Computed values

According to PBEsol, tetragonal Au2 Cd1 Ge1 Te4 [I-42m, tetragonal] has a formation energy of 0.0 eV/atom.
At the LDA level, cubic Au3 Ni5 Sn4 Zr4 [P-43m, cubic] shows a computed band gap of 0.0 eV.
According to vdW-DF-cx, tetragonal Cu5 Ni1 Pt4 [P4/mmm, tetragonal] has a net magnetic moment of 0.0 μB/atom.
At the r2SCAN level, orthorhombic ordered Ge₀.₃₇₅Si₀.₆₂₅ [Fmm2, orthorhombic] shows a volume of 21 Å³/atom.
At the PBEsol level, tetragonal Au2 La1 Si2 [P4/nmm, tetragonal] (lattice fixed to that of UAu₂Si₂) shows a density of states within about 0.2 eV of the Fermi level of 0.285 states/eV per atom.
At the PBEsol level, BeHg3S4 [P-43m] shows an elastic constant C44 of 32.30 GPa, a Poisson's ratio (Hill average) of 0.348, a longitudinal speed of sound in a polycrystal of 3.763 km/s, a transverse speed of sound in a polycrystal of 1.816 km/s and an elastic Debye temperature of 216.8 K.
At the r2SCAN level, B2 FeRh [Pm-3m] shows a volume of 13 Å³/atom. Experiment gives FeRh (Pm-3m) a volume of 13.41 Å³/atom (diffraction).
At the PBEsol+DMFT level, WVO4 [I41md] (-1.5% uniaxial strain along [100]) shows a largest lasting moment of a d shell in the paramagnet of 0.557 μB, a largest instantaneous moment of a d shell of 1.660 μB and a mass enhancement of the quasiparticles of 1.430.
At the TASK level, rhombohedral Cd1 Pb3 S2 Se2 [R3m, rhombohedral] (-2.25% (11-20) biaxial strain, out-of-plane dimension fixed) shows a hole mass (harmonic mean over directions) of 0.301 m_e.
At the HSE06 level, hexagonal La2 O6 Sc1 Y1 [P-6m2, hexagonal] shows a volume of 20 Å³/atom.
At the PBEsol level, cubic As1 U1 [Pm-3m, cubic] shows an elastic constant C12 of 77.63 GPa, an elastic constant C44 of 23.16 GPa, a largest spin moment on one atom of 2.166 μB, a Poisson's ratio (Hill average) of 0.369, a longitudinal speed of sound in a polycrystal of 3.499 km/s and a transverse speed of sound in a polycrystal of 1.594 km/s. In the lab, As1 U1 (NaCl type, Fm-3m) shows an ordered moment of 2.1 μB (for U, type f1 magnetic phase, neutron diffraction).
According to TM, stibnite Sb₂S₃ [Pnma, orthorhombic] (+2.25% shear, axes [001] and [010]) has a mean electron effective mass of 0.40 m_e.